Simulation summary

compound & symmetry & case & functional & remark & highest optical phonon frequency at Γ [cm⁻¹] & measured \\
\hline
HfTiSe2Te2 & P2/m & -1% uniaxial strain along [010] & rVV10 & without LO-TO splitting & 232 & - \\
Bi2 Sb2 Ti1 Zr3 & #156 & - & PET-OMat-S (machine-learned potential) & without LO-TO splitting & 227 & - \\
SrMgZn2 & Amm2 & - & HSE06 & without LO-TO splitting & 193 & - \\
Al1 Br1 F1 I1 & #160 & on the lattice of ScFBrI & r²SCAN+D3(BJ) & without LO-TO splitting & 367 & - \\
Au10 Co1 Ni1 & #139 & - & PBEsol & not the ground state; without LO-TO splitting & 219 & - \\
As1 Ga2 In1 P2 & #119 & at 2 GPa & PET-MAD-S 1.6 (machine-learned potential) & without LO-TO splitting & 355 & - \\
MnAu2Ga & Fm-3m & +2.4% uniaxial strain along [110], other dimensions held & MACE-MPA-0 (machine-learned potential) & without LO-TO splitting & 150 & - \\
Mg1 O3 Ti1 & #12 & - & PBEsol & without LO-TO splitting & 838 & Mg1 O3 Ti1 (R-3): highest zone-centre phonon 714 cm⁻¹ (powder, 293 K, Raman spectroscopy) \\
wurtzite BP & P63mc & - & PBEsol & without LO-TO splitting & 807 & BP (zinc blende, F-43m): highest zone-centre phonon 794 cm⁻¹ (300 K, Raman scattering) \\
Ir3 Ni1 Ru2 Sc6 & #12 & +1% uniaxial strain along [010] & r²SCAN & without LO-TO splitting & 289 & - \\
Ba1 F6 Sn1 & #166 & +1% uniaxial strain along [11-20] & PBEsol & without LO-TO splitting & 563 & - \\
Al3As2Bi & Imm2 & - & N12 & without LO-TO splitting & 355 & - \\